First-principles data

monoclinic ZrPtNi2Si4 (space group Pm), shear strain of +4.5% between the [010] and [001] directions by DFT-PBEsol => density of states within about 0.2 eV of the Fermi level 0.392 states/eV per atom, energy relative to the unstrained cell 5.624 meV/atom, shear stress 2.741 GPa
TiMoAl4 (space group Amm2) by EAM (force field) (remark: doubtful: it relaxed to a cell whose proportions differ from the given one's by over 8%) => lowest optical phonon at the zone centre (negative if imaginary) 108.3 cm⁻¹
monoclinic Cr3Se4 (space group C2/m), under uniaxial strain of +2% in the [010] direction by MACE-MPA-0 (machine-learned potential) => energy relative to the unstrained cell 2.170 meV/atom, uniaxial stress, positive in tension 1.701 GPa
hexagonal GeS (germanium monosulfide) (space group P63mc) by rev-vdW-DF2 => energy relative to the rocksalt structure 159.8 meV/atom
tetragonal CoNi3Si8 (space group P4/mmm) by TPSS (remark: doubtful: it includes the strain energy of another functional's geometry) => formation energy -0.40 eV per atom
B2 nickel monoaluminide (space group Pm-3m), -0.75% equibiaxial strain in (111) by rSCAN => volume 11.5 Å³ per atom [experiment: unstrained NiAl (Pm-3m): volume = 11.96 Å³/atom (diffraction)]
monoclinic Ru3Sb4 (space group C2/m), under uniaxial strain of +0.75% in the [010] direction by PET-OMAD-S (machine-learned potential) => volume 19.5 Å³ per atom
tetragonal CdZnF4 (space group I41/amd) by SevenNet-0 (machine-learned potential) => formation energy -2.14 eV per atom
Ti4NbN5 (space group I4/m), -3% biaxial strain in the (001) plane by DFT-r2SCAN (remark: doubtful: the k-mesh, or the interpolation on it, may be too coarse) => density of states within about 0.2 eV of the Fermi level 0.355 states/eV per atom
orthorhombic InGaAlP3 (space group Imm2) by MS2 (remark: doubtful: it includes the strain energy of another functional's geometry) => formation energy -0.45 eV per atom
monoclinic TaPO5 (space group C2/c), -2.4% equibiaxial strain in (100) by DFT-PBEsol => energy relative to the unstrained cell 10.23 meV/atom, mean in-plane stress, positive in tension -5.030 GPa
rhombohedral LN (space group R3c), uniaxial [11-20] strain of +2%, laterally clamped by DFT-PBEsol => mean electron effective mass 1.25 electron masses
monoclinic MnCoAs4 (space group P2/m) by LAK => net magnetic moment 0.35 μB per atom
tetragonal GePb3 (space group P-4m2), under 3 GPa pressure by DFT-PBE => volume 35.5 Å³ per atom
CrNiB3 (space group Cmcm) by DFT-PBE => lattice constant a 3.027 Å, lattice constant b 17.53 Å, lattice constant c 2.949 Å
rhombohedral ZrSi3O8 (space group R3m), under 1.5 GPa pressure by HSE06@PBE => theoretical band gap 6.13 eV
monoclinic Sn3Si2 (space group Cm) by DFT-r2SCAN => shortest distance from Sn to its first shell of neighbours 2.573 Å, longest distance from Sn to its first shell of neighbours 2.839 Å
TaHfN2 (space group Imm2) by PET-OMAD-S (machine-learned potential) => volume 11.1 Å³ per atom
Ta2O5 (space group I4/mmm) by WC => energy relative to the Pmmn structure 164.7 meV/atom
Ru (space group Im-3m) by optB88-vdW => theoretical band gap 0.00 eV [experiment: Ru (phase not stated): band gap = 0 eV (a metal, no gap)]
CrVS4 (space group P-6m2), +0.75% biaxial strain in the (0001) plane by PBE+D3(BJ) => volume 16.1 Å³ per atom
rhombohedral Li2TaNbO6 (space group R3) by SevenNet-0 (machine-learned potential) => volume 11.0 Å³ per atom
Mg4ZrSnO8 (space group P2/m) by DFT-r2SCAN => theoretical band gap 4.28 eV
WMo3S8 (space group P-6m2) by PBE+D3(BJ) => lattice constant a 3.149 Å, lattice constant c 24.17 Å, density 5.824 g/cm³, mean distance to the nearest neighbour 2.401 Å, shortest distance from W to its first shell of neighbours 2.407 Å, longest distance from W to its first shell of neighbours 2.407 Å